First-principles data

Within r2SCAN, TaPtGa (F-43m) is found to have an electron effective mass of 0.22 m_e.
rhombohedral AuSr2As (R-3m, No. 166) was studied in HSE06, where its computed smallest direct gap equals 0.914 eV.
orthorhombic GaTi5 (Cmmm, No. 65) (uniaxial strain ∥ [001]: +3%, transverse dimensions constant) was studied in HISS, where its density of states within about 0.2 eV of the Fermi level equals 0.897 states/eV per atom.
Within PBEsol, Ga4Bi3Sb (P-43m) is found to have a longitudinal speed of sound in a polycrystal of 3.287 km/s, a transverse speed of sound in a polycrystal of 1.819 km/s and an elastic Debye temperature of 192.3 K.
Within TM, tetragonal BiAg3Te4 (I-42m, No. 121) is found to have a density of states within about 0.2 eV of the Fermi level of 0.566 states/eV per atom.
Within r²SCAN-L, tetragonal B2NP (I-42d, No. 122) (uniaxial strain ε = +1% along [100]) is found to have an energy relative to the unstrained cell of 1.132 meV/atom and a uniaxial stress, positive in tension of 4.506 GPa.
Within r2SCAN, orthorhombic ordered Cs0.5K0.5S (Imm2, No. 44) (remark: doubtful: two programs disagree under PBEsol) is found to have a hole mass (harmonic mean over directions) of 2.476 m_e.
Within PBEsol, Ca2Li3Ga (Cm) is found to have a lowest optical phonon at the zone centre (negative if imaginary) of 79.58 cm⁻¹, an electron-phonon coupling constant λ of 0.386 and an electrons' mean free path at 300 K of 4.847 nm.
Within PBEsol, Ba2PdCuSb2 (P-6m2) is found to have a resistivity times mean free path, ρλ (in the basal plane) of 23.09 10⁻¹⁶ Ω m², a resistivity times mean free path, ρλ (along c) of 4684 10⁻¹⁶ Ω m², a Poisson's ratio (Hill average) of 0.283, a longitudinal speed of sound in a polycrystal of 3.702 km/s, a transverse speed of sound in a polycrystal of 2.038 km/s and an elastic Debye temperature of 221.1 K.
Within r2SCAN, CsPdO6Br (P312) is found to have a computed smallest direct gap of 1.906 eV.
Within vdW-DF-cx, L12 SnNi3 (Pm-3m, No. 221) is found to have a density of states within about 0.2 eV of the Fermi level of 0.700 states/eV per atom and a mean Fermi velocity of 1.492 10⁵ m/s.
tetragonal W5TiSb2 (P-4m2, No. 115) was studied in PBEsol, where its lowest optical phonon at the zone centre (negative if imaginary) equals 88.93 cm⁻¹, its resistivity from phonons at 300 K (in the basal plane) equals 22.49 μΩ cm, its resistivity from phonons at 300 K (along c) equals 26.76 μΩ cm, its electron-phonon coupling constant λ equals 0.543 and its electrons' mean free path at 300 K equals 4.740 nm.
Within r2SCAN, cubic AuCaBaAs (F-43m, No. 216) (constrained to the BaCaAuSb lattice) is found to have a mean distance to the nearest neighbour of 3.429 Å and a mean distance from the As site to its 8 nearest neighbours of 3.429 Å.
Within r2SCAN, hexagonal close-packed Ti is found to have a lattice constant a of 2.938 Å, a lattice constant c of 4.644 Å, a density of 4.581 g/cm³ and a mean distance to the nearest neighbour of 2.875 Å. Measurements on it find a = 2.95, c = 4.72 Å (α, hcp, phase stable below 880 C) and a density of 4.5 g/cm³ (α, hexagonal).
monoclinic Al4GaAs2N3 (C2, No. 5) was studied in PBEsol, where its volume equals 14.4 Å³/atom.
Within r2SCAN, tetragonal Ca2BaPSb (P4mm, No. 99) is found to have a formation energy of -1.24 eV/atom.
Within PBEsol, A15 AuV3 is found to have a density of states within about 0.4 eV of the Fermi level of 1.411 states/eV per atom.
Ga4NP2Sb (P-4m2) was studied in HSE03, where its lowest optical phonon at the zone centre (negative if imaginary) equals 57.17 cm⁻¹.
orthorhombic BaSbP (Cmmm, No. 65) (under 4.5 GPa pressure) was studied in r²SCAN+rVV10 (remark: doubtful), where its density of states within about 0.2 eV of the Fermi level equals 0.254 states/eV per atom.
rhombohedral Hf2MgC (R3m, No. 160) was studied in MACE-MPA-0 (machine-learned potential), where its lowest optical phonon at the zone centre (negative if imaginary) equals 73.65 cm⁻¹.
hexagonal NiTiC (P-62m, No. 189) was studied in MS1, where its density of states within about 0.2 eV of the Fermi level equals 0.306 states/eV per atom.
NbAgRu (P63/mmc) (on the lattice of NbCuAg) was studied in r2SCAN, where its lowest optical phonon at the zone centre (negative if imaginary) equals -72.52 cm⁻¹.
Within PET-OMAD-S (machine-learned potential), zinc blende AlP ((111) in-plane biaxial strain of +1.5%) is found to have a volume of 20.9 Å³/atom.
alpha-CF4 (under 4 GPa pressure) was studied in HSE06+D3 (remark: doubtful: the pseudopotential, basis or grid may have caused an error), where its volume equals 10.5 Å³/atom. In experiments on CF4 (C2/c) at ambient pressure, the volume is 13.32 Å³/atom (diffraction).